Simulation summary

When diamond (carbon) (P = 6 GPa) is calculated with WC, the calculated E$_g$ (direct) is 5.620 eV. As measured, C (diamond, Fd-3m) at ambient pressure has a smallest direct gap of 7.0 eV (approximate, optical spectrum threshold).

When MgPbLi$_2$P$_2$O$_8$ (space group P$\bar{3}$) (+0.8% [11$\bar{2}$0] uniaxial strain) is calculated with DFT (LDA), the calculated E$_g$ (direct) is 4.679 eV.

When Au2AsPO8 (space group C2) (+1.5% biaxial strain in the (001) plane) is calculated with DFT-PBEsol, the calculated E$_g$ (direct) is 1.674 eV.

We ran RPBE on α-gallium orthophosphate and found that its calculated E$_g$ (direct) is 4.714 eV. When it is measured, the band gap is 7.1 eV.